DFT results

palmierite-type Ba₃P₂O₈; LDA; theoretical lowest direct band-gap energy E_dir: 5.193 eV
Cs₂MgH₄ in I4/mmm, #139, +1.6% uniaxial strain along [100]; DD-RSH-CAM; theoretical lowest direct band-gap energy E_dir: 5.417 eV
Ga₃AlP₂As₂ in Pmm2, #25; evGW@r²SCAN; theoretical lowest direct band-gap energy E_dir: 2.303 eV
MgCd₃SeTe₃ in R3m, #160, +3.6% shear strain between [11-20] and [0001]; HSE06; theoretical lowest direct band-gap energy E_dir: 1.619 eV; ΔE vs. the undeformed cell: 1.755 meV atom⁻¹; stress in shear: 0.472 GPa
Ba₂MgS₂Cl₂ in I4/mmm, #139; HSE06; theoretical lowest direct band-gap energy E_dir: 3.946 eV
CaLa₂TiO₆ in R3, #146; PBE0; theoretical lowest direct band-gap energy E_dir: 6.079 eV
ordered In₀.₇₅Ga₀.₂₅As in Pmm2, #25; HSE06; theoretical lowest direct band-gap energy E_dir: 0.502 eV [lab value: In0.75Ga0.25As (alloy, F-43m): band gap = 0.57 eV (13 K, photoluminescence)]
Cs2Na2SeIBr in I4mm; HSE06; theoretical lowest direct band-gap energy E_dir: 3.273 eV
Na₂MgSnSe₄ in I4̄, #82, at 2 GPa; HSE06; theoretical lowest direct band-gap energy E_dir: 2.575 eV
CdSiP2 in I-42d, -1.5% biaxial strain in the (001) plane; HSE06; theoretical lowest direct band-gap energy E_dir: 2.192 eV [lab value: unstrained CdSiP2 (I-42d): smallest direct gap = 2.71 eV (300 K, reflectance spectra)]
Sc₂InAlN₄ in Cmmm, #65, -3% biaxial strain in the (100) plane, other dimensions held; r²SCAN0; theoretical lowest direct band-gap energy E_dir: 2.900 eV
KRbNa2Se2 in P4mm; PBEsol+D3(BJ); theoretical lowest direct band-gap energy E_dir: 1.957 eV
ordered AlP₀.₇₅As₀.₂₅ in R3m, #160, -1.5% biaxial strain in the (0001) plane, other dimensions held; OFR2; theoretical lowest direct band-gap energy E_dir: 2.294 eV
AgGaSe2 in P-4m2; GW (G0W0@r²SCAN); theoretical lowest direct band-gap energy E_dir: 0.851 eV [lab value: AgGaSe2 (I-42d): band gap = 1.8 eV]
Li2MgBr4 in Cmmm, +2.25% shear strain between [100] and [001]; HSE06; theoretical lowest direct band-gap energy E_dir: 5.818 eV; ΔE vs. the undeformed cell: 0.329 meV atom⁻¹; stress in shear: 0.197 GPa
zircon-type LuPO₄ in I4₁/amd, #141, at 6 GPa; MGGAC; theoretical lowest direct band-gap energy E_dir: 7.629 eV [lab value: LuPO4 (I41/amd) at ambient pressure: optical gap = 8.6 eV (host exciton creation energy)]
BaCaGe4S10 in P1; HSE06; theoretical lowest direct band-gap energy E_dir: 1.767 eV
AlGaSe₅ in I4̄, #82, at 1 GPa; HSE12s; theoretical lowest direct band-gap energy E_dir: 2.509 eV
PbSnTe₂ in R3m, #160, +2.4% uniaxial strain along [1-100]; HISS; theoretical lowest direct band-gap energy E_dir: 1.496 eV; ΔE vs. the undeformed cell: 2.385 meV atom⁻¹; stress along the uniaxial loading direction (positive for tension): 0.908 GPa
GaSe in C2/m; MN15-L; theoretical lowest direct band-gap energy E_dir: 2.205 eV [lab value: GaSe (2H epsilon layered hexagonal, P-6m2): smallest direct gap = 2.02 eV (300 K, optical absorption)]
Rb2PbCl6 in Fm-3m; PBEsol+SOC; theoretical lowest direct band-gap energy E_dir: 1.190 eV
HfZrS2Se2 in Cm, +3% uniaxial strain along [010]; r²SCAN+D3(BJ); theoretical lowest direct band-gap energy E_dir: 1.056 eV
SrGeAs₂O₈ in C2/m, #12; CAM-B3LYP; theoretical lowest direct band-gap energy E_dir: 8.367 eV; polycrystalline shear modulus in the Voigt-Reuss-Hill approximation: 50.84 GPa; Young's modulus (Voigt–Reuss–Hill average): 123.8 GPa; VRH Poisson's ratio: 0.218; polycrystalline longitudinal sound velocity: 5.568 km/s; polycrystalline shear wave velocity: 3.345 km/s
Cu2HgGeS2Te2 in C2, -2% biaxial strain in the (010) plane; HSE06; theoretical lowest direct band-gap energy E_dir: 0.693 eV; ΔE vs. the undeformed cell: 4.342 meV atom⁻¹; half-trace of the in-plane stress tensor (compression negative): -1.450 GPa